Computed values

Q: What does GGA-PBEsol give for antimony sulfide (Sb2S3) (#167) (P = 1 GPa) (remark: doubtful: it relaxed to a cell whose proportions differ from the given one's by over 8%)?
A: The volume is 25 Å³ per atom.
Measurements on Sb2S3 (Pnma) at ambient pressure find a volume of 24.30 Å³/atom (diffraction).

Q: What does HSE give for Cs3LuF6 (Fm-3m)?
A: The density is 4.668 g/cm³, the mean distance to the nearest neighbour is 2.487 Å, the lattice constant a is 9.928 Å and the mean distance from the Lu site to its 6 nearest neighbours is 2.142 Å.

Q: What does GGA-PBEsol give for CaMn2C2 (#70) (ferromagnetic order)?
A: The density of states within about 0.2 eV of the Fermi level is 0.674 states/eV per atom, the spin polarisation near the Fermi level is -53.49 % and the largest spin moment on one atom is 0.807 μB.

Q: What does PBEsol+DMFT give for Ca3Fe2O5Br2 (#139)?
A: The largest lasting moment of a d shell in the paramagnet is 4.608 μB and the largest instantaneous moment of a d shell is 4.643 μB.

Q: What does r²SCAN give for B2 cobalt monosilicide (AFM, alternating (110) planes) (remark: doubtful: it includes the strain energy of another functional's geometry)?
A: The energy relative to the ferromagnetic start is 126.5 meV per Co atom.

Q: What does HSE give for V6NiP (#147)?
A: The theoretical band gap is 0.0 eV.

Q: What does MS1 give for HfZr2GeS8 (#21)?
A: The volume is 24 Å³ per atom.

Task: estimate the r2SCAN+SOC result for Cu2ZnGaTe4 (I-4).
Answer: density of states within about 0.2 eV of the Fermi level 0.432 states/eV per atom

Q: What does MS-B86bl give for In2AlS4 (#82)?
A: The density of states within about 0.2 eV of the Fermi level is 0.352 states/eV per atom.

Task: estimate the GGA-PBEsol result for YSc4GaN6 (#156).
Answer: bulk modulus 204 GPa

Q: What does r²SCAN give for Ge5Si7C4 (#6) (+2% strain applied along the [001] axis)?
A: The density of states within about 0.4 eV of the Fermi level is 0.076 states/eV per atom, the energy relative to the unstrained cell is 3.745 meV/atom and the uniaxial stress, positive in tension is 3.743 GPa.

Task: estimate the r²SCAN result for RhNiCu2Al4 (#44).
Answer: formation energy -0.6 eV per atom

Q: What does r²SCAN give for Ti5Al (#65) (biaxially strained by +1.6% in the (001) plane, cell otherwise fixed)?
A: The energy relative to the unstrained cell is 5.393 meV/atom and the mean in-plane stress, positive in tension is 3.850 GPa.

Q: What does MS-B86bl give for NbSnS2Se2 (R3m) (at 3 GPa)?
A: The density of states within about 0.2 eV of the Fermi level is 0.631 states/eV per atom.

Task: estimate the LDA+SOC result for tungsten digermanide (WGe2) (#139).
Answer: density of states within about 0.2 eV of the Fermi level 0.289 states/eV per atom and mean Fermi velocity 4.403 10⁵ m/s

Q: What does r²SCAN give for Ga5NPAs3 (Cm) (at 2 GPa)?
A: The theoretical smallest direct gap is 0.325 eV.